Simulation summary

compound  space group  case  theory  remark  result  experiment
AuAsF₄  Pmn2₁, orthorhombic  -  DFT (r2SCAN)  doubtful: it includes the strain energy of another functional's geometry  formation energy per atom -1.48 eV per atom  -
Cu₈Sn₃  C2/m, monoclinic  -  DFT (r2SCAN)  -  Debye temperature from elastic constants 215.6 K  -
TaNO  C2/m  -  DFT (PBEsol)  -  atomic volume 13.4 Å^3/atom  volume = 13.51 Å³/atom (diffraction)
BaCaBiF  P4/nmm  -  PBE0  -  computed E_g 2.29 eV  -
NbCo2Pt  P4/mmm  on the lattice of VCo2Pt  SevenNet-0 (machine-learned potential)  -  isotropic shear modulus μ (Hill approximation) 82.92 GPa; E_Hill 233.2 GPa; elastic constant C11 525.3 GPa; elastic constant C12 407.3 GPa; elastic constant C13 348.9 GPa; elastic constant C33 491.2 GPa  -
Pd2AuTl  P42/mmc  -  PET-MAD-S 1.6 (machine-learned potential)  doubtful: it relaxed to a cell whose proportions differ from the given one's by over 8%  isotropic shear modulus μ (Hill approximation) 17.34 GPa; E_Hill 49.65 GPa; maximum phonon frequency at Γ (simulation cell) 158.3 1/cm; total energy with respect to the Fm-3m-ordered phase 55.29 meV per atom; ν_H 0.431  -
C20H10Br8O4  P-1  -  rVV10  -  bulk modulus K 14 GPa  -
Fe₄PtNi  P6/mmm, hexagonal  ε_biax = +2% in the (0001) plane  OFR2  -  electronic DOS in a window of about ±0.2 eV centered on the Fermi energy 1.173 states/eV per atom; spin polarisation of the electronic states near the Fermi level -40.95 %; maximum site-projected spin moment 2.422 μB; E_strained − E_unstrained 6.767 meV per atom; mean biaxial stress (tension positive) 6.297 GPa  -
C12H12S4  P21/c  at 8 GPa  SevenNet-0+D3(BJ) (machine-learned potential)  without LO-TO splitting  top zone-centre optical mode 3043 1/cm  -
BaAuCu2  R-3m  -  r2SCAN+rVV10  -  atomic volume 22.6 Å^3/atom  -
Ti₂Sb  P6₃/mmc, hexagonal  -  HSE03  -  computed E_g 0.00 eV  -
Zr₄N  Cmce, orthorhombic  -  MACE-MPA-0 (machine-learned potential)  -  isotropic shear modulus μ (Hill approximation) 44.35 GPa; E_Hill 117.8 GPa; ν_H 0.328; speed of sound (longitudinal, polycrystalline) 5.165 km s⁻¹; v_t (polycrystal) 2.615 km s⁻¹; Debye temperature from elastic constants 324.8 K  -
MoS₃  Pnma, orthorhombic  ε_biax = +2.4% in the (001) plane  r2SCAN+rVV10  -  maximum first-shell bond length around sulfur 2.538 Å; strain perpendicular to the (001) plane -1.400 %  -
2H-BaNiO₃  -  ε_biax = +1% in the (0001) plane  DFT (r2SCAN)  -  atomic volume 13.4 Å^3/atom  unstrained BaNiO3 (P63/mmc): volume = 13.20 Å³/atom (diffraction)
V₂MoSe₂Te₄  P3m1, trigonal  -  vdW-DF-C09  -  net spin moment 0.20 μ_B/atom  -
Cr2B3  Cmcm  -  PBEsol+DMFT  -  largest long-lived d-shell local moment in the paramagnetic state 0.358 μB; largest instantaneous d-shell magnetic moment 1.921 μB; quasiparticle mass enhancement factor m*/m_b 1.313  -
rutile VO₂  P4₂/mnm, tetragonal  uniaxially strained by -1.5% along [110]  BEEF-vdW  -  electronic DOS in a window of about ±0.2 eV centered on the Fermi energy 0.516 states/eV per atom; spin polarisation of the electronic states near the Fermi level 99.36 %; maximum site-projected spin moment 1.076 μB  -
ordered Na₀.₅Li₀.₅BC  P-6m2, hexagonal  uniaxially strained by +2% along [0001]  DFT (r2SCAN)  -  m_e* 0.37 m_e  -
SrLaZn2Si2  C2/m  -  N12  doubtful: it includes the strain energy of another functional's geometry  total energy with respect to the P-3m1-ordered phase 17.04 meV per atom  -
PdSi₂  Pnnm, orthorhombic  -  PET-MAD-S 1.6 (machine-learned potential)  -  Debye temperature from elastic constants 387.8 K  -
ordered Ca₂PBr₀.₅I₀.₅  R-3m, rhombohedral  -  DFT (PBEsol)  -  atomic volume 27.4 Å^3/atom  -
YbPd₂Pt  P4/mmm, tetragonal  -  DFT (PBEsol)  -  bulk modulus K 153 GPa  -
CsK₂MnO₄  I-42m, tetragonal  -  DFT (r2SCAN)  -  atomic volume 19.8 Å^3/atom  -
vacancy-ordered double perovskite Cs2PtCl6  Fm-3m  +1.6% uniaxial strain along [110]  hybrid DFT (HSE06)  -  computed E_g 3.45 eV  unstrained Cs2PtCl6 (Fm-3m): optical gap = 2.16 eV (powder)